DFT results

* AlGaCO [R3m], 2 + 2 superlattice: DFT (PBEsol) V/N 11.9 Å³ per atom
* Al1 Ga4 In1 P6 [P3m1, no. 156], m/n superlattice, m = 2, n = 2: DFT (PBEsol) electron effective mass m* 0.42 mₑ
* As1 Ga2 P1 [P-4m2, no. 115], m/n superlattice, m = 3, n = 3: PET-OMat-S+D3(BJ) (machine-learned potential) V/N 21.5 Å³ per atom
* Ca1 In2 [Fd-3m, no. 227]: r2SCAN meta-GGA electronic density of states near the Fermi level (within about 0.4 eV) 0.448 states/eV per atom
* gallium antimonide, atomically thin sheet: r2SCAN meta-GGA electronic density of states near the Fermi level (within about 0.2 eV) 0.385 states/eV per atom
* PtS2, sheet, two layers, parallel, S over S: PBE+D3(BJ) bilayer E_bind per unit area 0.268 J m-2
* Al4P3As [Amm2]: PET-OMat-S (machine-learned potential) incompressibility 79 GPa
* Ge2 S5 Sb2, atomically thin sheet, 2L, θ = 180°, S atop S: r2SCAN+rVV10 VBM depth below vacuum 5.48 eV
* cubic antiperovskite Sr3GeO [Pm-3m]: r2SCAN meta-GGA V/N 25.7 Å³ per atom; vs experiment: Sr3GeO (Pnma): volume 25.73 Å³/atom (diffraction)
* Al1 Ga1 Hg1 S4 [I-4, no. 82], m/n superlattice, m = 1, n = 1: r2SCAN+D3(BJ) (remark: doubtful: it includes the strain energy of another functional's geometry) formation energy -0.91 eV/atom
* C2 Si1 Ti1 [P6₃mc, no. 186]: MACE-MPA-0+D3(BJ) (machine-learned potential) incompressibility 179 GPa
* Cs1 Hf1 La1 O6 Zr1 [Cm, no. 8], m/n superlattice, m = 1, n = 1: MACE-MPA-0+D3(BJ) (machine-learned potential) formation energy -3.39 eV/atom